Calculated properties

ordered GaSe0.5S0.5 (R3m, No. 160) by PBE+D3(BJ) (remark: without LO-TO splitting) -> highest-frequency Γ mode without LO–TO splitting 331 cm-1 [measured: GaSe0.5S0.5 (alloy, layered hexagonal, P63/mmc): highest zone-centre phonon 340 cm⁻¹ (Raman spectroscopy)]